r²SCAN gives tetragonal PrCo2As2 [No. 139] a B0 of 109 GPa.
r²SCAN gives tetragonal Fe4Pt2CuGa [No. 139] a B0 of 187 GPa.
r²SCAN gives Na3RuO4 [P2/c] a B0 of 80 GPa.
r2SCAN+U gives cubic lithium manganate(V) [No. 215] a B0 of 74 GPa.
r²SCAN gives cubic Ga3MoO6 [No. 206] a B0 of 212 GPa.
r2SCAN+rVV10 gives orthorhombic KBa3PbBi [No. 26] a B0 of 14 GPa.
r²SCAN gives KCo3Os4O12 [Im-3] a B0 of 221 GPa.
In experiments on MgS (Fm-3m), the bulk modulus is 78.9 GPa (powder, high-pressure equation of state). r²SCAN predicts that NiAs-type magnesium sulfide has a B0 of 79 GPa.
r²SCAN gives monoclinic Ba2Co5P4 [No. 12] a B0 of 90 GPa.
r²SCAN gives MnNiAs [P63mc] a B0 of 120 GPa.
r2SCAN+rVV10 predicts that triclinic LaBN2 [No. 2] has a B0 of 132 GPa.
r2SCAN+U+rVV10 gives rhombohedral ZnMn2UO6 [No. 146] a B0 of 148 GPa.
r²SCAN gives hexagonal Y4Mn3Co3Al2 [No. 187] a B0 of 74 GPa.
r²SCAN gives orthorhombic TaFeSi [No. 40] a B0 of 233 GPa.
r²SCAN predicts that monoclinic MgZnBe4N4 [No. 10] has a B0 of 205 GPa.
r²SCAN gives monoclinic ZrNb5C6 [No. 12] a B0 of 298 GPa.